{"compound": "SrCeO3", "space_group": "P3m1, trigonal", "method": "PBEsol", "formation energy [eV per atom]": -3.20, "observed": "SrCeO3 (Pnma): formation enthalpy = -1687 kJ/mol (298.15 K, solution calorimetry in HCl + KI)"}
{"compound": "ordered BiSbSe1.5S1.5", "space_group": "Cm, monoclinic", "method": "SevenNet-l3i5+D3(BJ) (machine-learned potential)", "formation energy [eV per atom]": -0.37}